r2SCAN meta-GGA predicts that NbFeAl2 (space group Pbam) (remark: the magnetic order is undecided) has a largest atomic moment of 2.20 μB, a magnetisation of 0.00 T, a size of the spin polarisation at Fermi level of 0.00 % and a lead of parallel spins over the best other order of -2.2 meV per magnetic atom. r2SCAN meta-GGA predicts that Mn2ThU7N16 (space group P4/mmm) has a formation energy of -1.48 eV per atom. HSE06 hybrid DFT gives ZnPdO3 (space group R-3) a magnetic moment of 0.00 μB per atom. r²SCAN+U gives Sr7LuMn8Se8O48 (space group P1) a theoretical band gap of 0.98 eV. r²SCAN+rVV10 predicts that SbSBr (space group Pnma) has a density of 4.82 g/cm³, an energy above competing phases of -45 meV/atom and a cohesive energy of 2.95 eV/atom. As measured, it has a density of 4.94 g/cm³ (298 K, X-ray). r2SCAN meta-GGA gives the (11-22) surface of TaMo3N6 (space group P63/mcm) a surface energy of 2.17 J/m². DFT (PBEsol) gives Y12Hf15N28 (space group R-3m) a volume of 12.5 Å³ per atom. r2SCAN meta-GGA predicts that HfFeAl (space group Cmcm) has a shear modulus of 94 GPa and a Young's modulus of 228 GPa. r2SCAN meta-GGA gives the (110) surface of Ba2RuTaO6 (space group Fm-3m) a surface energy of 1.33 J/m². a hybrid's calculation of manganese's light (HSE06 ΔSCF on r²SCAN+U's structure, scaled to measurement) predicts that ordered Na0.75Li0.25Mg0.5Zn0.5F3 (space group I41/acd) has an energy of Mn²⁺'s emission of 1.88 eV. r²SCAN+rVV10 predicts that ZnIn3S4 (space group P3m1) has a density of 4.45 g/cm³, an energy above competing phases of 171 meV/atom, a cohesive energy of 3.34 eV/atom and a states at Fermi level of 0.18 per eV per atom. r2SCAN meta-GGA gives a (001)-oriented surface of Sr2YNbO6 (space group P21/c) a surface energy of 1.15 J/m². HSE06 hybrid DFT predicts that Ti2GeO6 (space group I41/amd) has a magnetic moment of 0.00 μB per atom. r2SCAN meta-GGA predicts that LuTi8O6 (space group P2/m) has a bulk modulus of 174 GPa. r2SCAN meta-GGA predicts that Nb2N3 (space group Fddd) has a formation energy of -1.03 eV per atom. r2SCAN meta-GGA predicts that Dy3Ni7B2 (space group P63/mmc) has a volume of 12.9 Å³ per atom. As measured, it has a volume of 13.33 Å³/atom (diffraction). r2SCAN meta-GGA predicts that AcPt2As2 (space group Pnma) has a formation energy of -1.03 eV per atom. r2SCAN meta-GGA predicts that the (11-24) surface of NiAs-type BaO (space group P63/mmc) has a surface energy of 0.63 J/m². r²SCAN+rVV10 predicts that the (70-1) surface of Li3B13N14 (space group Pm) has a surface energy of 0.25 J/m². r2SCAN meta-GGA gives AgHgVO4 (space group Pnma) a formation energy of -1.43 eV per atom. r2SCAN meta-GGA gives ZnV2O6 (space group Cmce) a magnetic moment of 0.00 μB per atom. r²SCAN, against HSE06's band edges gives an interstitial Cl atom (Cl_{i}) in BaSi6ON8 (space group Imm2) a defect's acceptor level, above the valence-band top of 2.80 eV and a defect's deepest level, from the nearer band edge of 2.80 eV. r²SCAN+rVV10 predicts that KMo3Se3 (space group P63/m) has a formation energy of -0.83 eV per atom. DD-RSH-CAM, as a correction to r²SCAN+rVV10 predicts that a (001)-oriented surface of Ge7Se12Cl4 (space group P-4) has an ionisation energy by DD-RSH-CAM of 7.33 eV and an electron affinity by DD-RSH-CAM of 4.21 eV.